C6H4N4O3Zn (P21/c): theory against experiment

Volume
- experiment: 10.70 Å³/atom (293 K, diffraction)
- calculated, r2SCAN+rVV10: 10.3 Å³/atom